| Formula | Space group | Method | Atomic volume [Å^3/atom] | measured |
|---|---|---|---|---|
| 3R-TaS2 | R3m | LDA | 18.1 | TaS2 (Fmm2): volume 35.06 Å³/atom (diffraction) |